Simulation summary

compound & space group & theory & mean atomic volume [Å³ per atom] & measured \\
\hline
Rb2HgCl4 & I4/mmm & r2SCAN+rVV10 & 31.8 & - \\
Co1 Ge1 La1 & P4/nmm & GGA-PBE & 20.9 & volume 20.60 Å³/atom (diffraction) \\